Calculated properties

compound, symmetry, system, measured, theory, remark, theoretical band gap E_g [eV]
aluminum monoselenide, Pnnm, -, -, DD-RSH-CAM, -, 2.62
Cd4HgZnTe6, P3m1, -, -, B3LYP, -, 1.10
chalcopyrite AIS, -, +3% [100]/[001] shear strain, "unstrained AgInS2 (chalcopyrite, I-42d): band gap 1.9 eV (298 K, low-temperature form)", B3LYP, -, 1.69
VW2NbC4, Cmmm, -, -, GGA-PBEsol, -, 0.00
Cu2ZnGeS2Se2, Fmm2, -, "Cu2ZnGeS2Se2 (alloy, I-4): band gap 1.69 eV (film, external quantum efficiency edge)", AM05, doubtful: the gap is so narrow that the bands may be crossed or inverted, 0.06
YTl2BiSeS3, Pm, -, -, GW (G₀W₀@PBEsol), -, 1.28
SrTiSi2O7, Cmcm, -0.75% uniaxial deformation along [001], -, GW (G₀W₀@HSE06), -, 7.34
Zr2STe3, Cm, -, -, HSE06+D3(BJ), -, 0.00
ScAuAg2, P4mm, -, -, HSE, -, 0.00
Co4P4SeS3, R3, -1.2% biaxial strain in the (10-10) plane, -, GW (G₀W₀@r²SCAN), -, 1.98
KScHf2O6, Imm2, -, -, HSE, -, 5.56
InGa2Al2Sb5, I-4m2, -, -, r²SCAN, -, 0.66
In2BAl2Sb5, Imm2, -, -, HSE, -, 0.59
In5AlN6, P-4m2, -, -, TPSSh, -, 0.53
La2NiP2, I4/mmm, "+3% biaxial strain parallel to (100), zero out-of-plane strain", -, PBEsol+DMFT, -, 0.00
Y4SiGeS2, I-4m2, -, -, HSE, -, 0.00
Zr3Ti3Ge2As, P-62m, "(0001) biaxial strain, ε = +1%", -, HSE, -, 0.00
Sr3OSe2, P-3m1, at the lattice parameters of Sr3OS2, -, DD-r²SCANH, -, 3.39
Ag2TeBr6, R-3, at the lattice parameters of Ag2TeCl6, -, HSE12, -, 2.81
SrGaAs, P3m1, at the lattice parameters of SrGaSb, -, GGA-PBEsol, -, 0.40
K3ScCl6, R-3, -, -, HSE, -, 5.85
beta′-MoO3, P21/c, +2% biaxial strain in the (001) plane, "unstrained MoO3 (orthorhombic layered, Pnma): band gap 3.0 eV", HSE, -, 2.36
YInS3, Cmc21, at the lattice parameters of ScInS3, -, SCAN+rVV10, -, 2.25
HfPdAgGa, F-43m, on the lattice of HfPdCuGa, -, DFT-LDA, -, 0.00
LuGe2TaO8, I-4, at the lattice parameters of ScGe2TaO8, -, r²SCAN+D3(BJ)-ATM, -, 4.03
Mg2Cd3S2Se3, R3m, at the lattice parameters of Mg2Zn3S2Se3, -, BEEF-vdW, -, 1.35
alpha-platinum(IV) oxide, P-3m1, -, "PtO2 (P-3m1): band gap 1.8 eV (nanostructure, quoted from Jin et al.)", HSE06+D3(BJ), -, 2.92
ordered Cd0.5Zn0.5Se, R3m, -, "Cd0.5Zn0.5Se (alloy, F-43m): band gap 2.1 eV (experimental value quoted from Adachi's 2009 compilation)", PBEsol+D3, -, 0.57
Ga3B2P5, Imm2, -, -, AM05, -, 0.36
ScHAt2, P63/mmc, at the lattice parameters of YHAt2, -, HSE06+D3, -, 2.55
Hf3S2Se3Te, P3m1, "(0001) biaxial strain, ε = -2.4%", -, optB88-vdW, -, 0.00
MnCu, P4/mmm, -, -, HISS, -, 0.00